First-principles data

According to GGA-PBE, Ni₆ZrGe₃Si₃ in P6̄m2 (remark: doubtful: it includes the strain energy of another functional's geometry) has a ΔEf of -0.41 eV/atom. According to GGA-PBE, zinc-blende SiGe in F4̄3m has a ΔEf of 0.05 eV/atom. At the optB86b-vdW level, a two-dimensional crystal of MoWNbS₆ (remark: doubtful: it includes the strain energy of another functional's geometry) shows a ΔEf of -0.99 eV/atom. Experiment gives GaSb (F-43m) a formation enthalpy of -41.8 kJ/mol (298 K). According to r²SCAN, gallium antimonide in I4̄m2 (remark: doubtful: it includes the strain energy of another functional's geometry) has a ΔEf of 0.06 eV/atom. According to MACE-MPA-0 (machine-learned potential), ZnHgTe₂ in P4̄m2 has a ΔEf of -0.33 eV/atom. According to r2SCAN+D3(BJ), Hg2ZnSe3 in C2 (remark: doubtful: it includes the strain energy of another functional's geometry) has a ΔEf of -0.37 eV/atom. At the rSCAN level, Sc₃Si₂Cl in P3̄m1 (remark: doubtful: it includes the strain energy of another functional's geometry) shows a ΔEf of -0.97 eV/atom. As measured, SiO2 (P3121) has a formation enthalpy of -910.6 kJ/mol, or -3.146 eV/atom (298.15 K, CODATA key value). At the r2SCAN+D4 level, quartz (silica) in P3₁21 shows a ΔEf of -3.09 eV/atom. According to GGA-PBE, Zn₂SeTe in P4̄m2 has a ΔEf of -0.57 eV/atom. According to GGA-PBE, Pt5CoAl6 in Cmmm has a ΔEf of -0.86 eV/atom. At the GGA-PBEsol level, ZrTiInC in P-6m2 shows a ΔEf of -0.75 eV/atom. According to GGA-PBEsol, BSbGaAl2As5 in R3m has a ΔEf of 0.01 eV/atom. According to PBE+U, MgV2C4O12 in C2 has a ΔEf of -2.13 eV/atom. According to GGA-PBEsol, Pb2HfTiO6 in P4/mmm (remark: doubtful) has a ΔEf of -2.42 eV/atom. According to GGA-PBE, ZnHgCd₂S₄ in P3m1 has a ΔEf of -0.52 eV/atom. According to GGA-PBEsol, Fe₃C₄ in Fd3̄m has a ΔEf of 1.14 eV/atom.